| Crystal | Symmetry | System | Functional | Volume [Å³ per atom] | lab value |
|---|---|---|---|---|---|
| LaGa2 | P6/mmm | - | r²SCAN+SOC | 24 | volume = 23.72 Å³/atom (293 K, diffraction) |
| Li-Ga compound Li₃Ga₂ | R-3m | - | RPBE | 16 | volume = 15.30 Å³/atom (diffraction) |
| Pt-Rh-Cu compound PtRhCu₆ | P-6m2 | - | DFT-PBE | 13 | - |
| ordered Sn₀.₂₅Si₀.₇₅ | P3m1 | (0001) in-plane biaxial strain of -1.6% | PET-OMat-S (machine-learned potential) | 23 | - |
| cubic antiperovskite Sr₃NSb | - | (111) in-plane biaxial strain of +1.6% | DFT (LDA) | 27 | - |
| BN | F-43m | at 8 GPa | r²SCAN+D3(BJ) | 6 | BN (F-43m) at ambient pressure: volume = 5.91 Å³/atom (diffraction) |
| B2 cesium chloride | - | - | DFT-PBE | 37 | volume = 35.04 Å³/atom (diffraction) |
| AgAl3 | P-3m1 | - | AM05 | 16 | - |
| zinc-blende cadmium sulfide | - | - | DFT (LDA) | 24 | volume = 24.81 Å³/atom (diffraction) |
| molybdenum | - | - | DFT-PBE | 16 | volume = 15.59 Å³/atom (diffraction) |
| NiCu3 | P4/mmm | - | PET-OMat-S (machine-learned potential) | 11 | - |
| LaPb3 | Pm-3m | - | DFT-PBEsol | 29 | volume = 30.16 Å³/atom (diffraction) |